Task: estimate the r2SCAN with HSE06 band edges result for a substitutional vanadium impurity at the bismuth site in Bi6O12Se [R-3] (Δμ from equilibrium with the host's decomposition products) (remark: further charges may be stable).
Answer: formation energy at the VBM for charge state +2 -1.34 eV and formation energy at the VBM for charge state 0 0.07 eV

Task: estimate the HSE06+SOC result for conduction electrons in HgTe (mercury telluride) [P3_221].
Answer: S at carrier concentration 1e+21 cm⁻³ and T = 300 K -38 uV/K

Task: estimate the DFT-r2SCAN result for CaGaIn3Ir [Pmma].
Answer: modulus of the iridium nuclear quadrupole coupling e²Qq/h 53.1 MHz and maximum iridium nuclear quadrupole resonance (NQR) frequency 28.6 MHz

Task: estimate the r2SCAN with HSE06 band edges result for a substitutional iron impurity at the calcium site (Fe_Ca) in Ca3O4Sr [Pm-3m].
Answer: E_ZPL (hole capture, initial charge 0) 2.57 eV, Franck–Condon shift for hole capture at charge 0 1.33 eV, mean phonon energy of the q → q + 1 hole-capture transition with q = 0 43 meV, lower bound on the Huang–Rhys factor S for hole capture in charge state 0 31.1, classical hole capture barrier from the configuration coordinate diagram (initial charge 0) 0.29 eV and luminescence peak if a centre of charge 0 captures a hole radiatively 1.24 eV

Q: What does r2SCAN+SOC give for MnPt2Te6 [C2/m]?
A: The MAE per unit volume is 0.79 MJ/m³ and the E_MAE is 1.2 meV per magnetic atom.

Q: What does r2SCAN+SOC give for Hf5FeCo4 [P4/mmm]?
A: The orbital moment of Fe for c-axis magnetisation is 0.026 μ_B and the orbital magnetic moment of iron with spins along [110] is 0.026 μ_B.

Q: What does DFT-r2SCAN give for Fe6NiPt [Cmmm]?
A: The electric field gradient (EFG) Vzz at platinum nuclei is 9.67 ×10²¹ V/m² and the platinum electric field gradient (EFG) asymmetry parameter is 0.58.

Q: What does r2SCAN+rVV10 with HSE06 band edges give for an orthorhombic Sb2Se3(101)/tetragonal PbClF(001) stack (remark: this method missed its lab check)?
A: The ΔEc (Sb2Se3 relative to PbClF) is -0.88 eV.

Q: What does DFT-r2SCAN give for LiNPuS [R-3m]?
A: The cell volume per atom is 16.2 Å3/atom.

Task: estimate the r2SCAN+rVV10 result for the body-centered cubic Mo(100)/SiO2(001) [P4_12_12] interface (remark: this method failed a lab check: work of separation).
Answer: ideal work of separation (W_sep) 1.23 J/m²

Task: estimate the r2SCAN with HSE06 band edges result for an oxygen-on-nitrogen antisite (O_N) in Hf2N2O [I4/mmm] (remark: further charges may be stable).
Answer: E(0/+) - E_VBM 2.99 eV and E_CBM - E(0/+) 0.04 eV

Q: What does HSE06+SOC give for AsBiOSr4 [I4mm]?
A: The ratio of electrical conductivity to relaxation time at 600 K without doping is 2.8e-05 ×10¹⁸ per Ω m s and the ratio of electrical conductivity to relaxation time at 900 K without doping is 0.0025 ×10¹⁸ per Ω m s.

Q: What does HSE06+SOC give for NaBeSb [P63/mmc]?
A: The intrinsic electron or hole concentration at 600 K is 3.5e+14 cm⁻³.

Q: What does DFT-r2SCAN give for the 193Ir Mössbauer spectrum of Mg3IrIn3 [P63/mmc]?
A: The QS(Ir) is -1.09 mm/s, the electric field gradient (EFG) Vzz at iridium nuclei is -7.09 ×10²¹ V/m² and the iridium electric field gradient (EFG) asymmetry parameter is 0.00.

Q: What does DFT-r2SCAN give for GeMgSr [Pnma]?
A: The polaron effective mass m*p (electron) is 0.32 mₑ.

Q: What does DFT-r2SCAN give for Ba2Ge3PdPt4 [P-4m2]?
A: The modulus of the palladium nuclear quadrupole coupling e²Qq/h is 4.31 MHz and the maximum palladium nuclear quadrupole resonance (NQR) frequency is 1.29 MHz.

Q: What does r2SCAN+rVV10 give for Au-197 Mossbauer data on Ag2AuHgI6 [P1]?
A: The QS(Au) is -1.56 mm/s, the electric field gradient (EFG) Vzz at gold nuclei is -13.8 ×10²¹ V/m² and the gold electric field gradient (EFG) asymmetry parameter is 0.66.

Task: estimate the r2SCAN+SOC result for MnRh5Ti4 [P4/mmm].
Answer: orbital moment of Mn for c-axis magnetisation 0.012 μ_B and m_orb(Mn) for M ∥ a 0.015 μ_B

Q: What does r2SCAN with HSE06 band edges give for Lu on Nb's site in fergusonite LuNbO4 [C2/c] (in the growth that favours it most)?
A: The formation energy (EF = Eg/2) is 0.67 eV.

Task: estimate the DFT-HSE06 result for a random alloy of Bi0.2As1.8Te3 [R-3m].
Answer: calculated minimum vertical gap between the valence and conduction bands 0.80 eV

Task: estimate the GW (G0W0@HSE06) result for chalcopyrite CdSb2Sn.
Answer: calculated band gap 0.20 eV

Task: estimate the DFT-r2SCAN result for As3SbSi2Zn2 [C2].
Answer: Zn RMS displacement per axis at 0 K 0.047 Å, Si RMS displacement per axis at 0 K 0.049 Å, Sb RMS displacement per axis at 0 K 0.037 Å and As RMS displacement per axis at 0 K 0.041 Å

Q: What does DFT-r2SCAN give for In9Mg2Sn [P4/mmm]?
A: The E_hull is 59 meV per atom.

Experiment gives BaCu3InS4 (Ama2) a band gap of 2.02 eV (UV-vis diffuse reflectance).
Q: What does GW (G0W0@r2SCAN) give for BaCu3InS4 [Ama2]?
A: The calculated minimum vertical gap between the valence and conduction bands is 2.01 eV, the bandgap calculated with spin–orbit coupling (SOC) is 1.97 eV and the calculated lowest direct energy gap with spin–orbit effects is 2.01 eV.